Calculated properties

[DFT-r2SCAN] B1 CrN (remark: not the ground state; doubtful): volume = 9.2 A^3/atom [measured: volume 8.92 Å³/atom (diffraction)]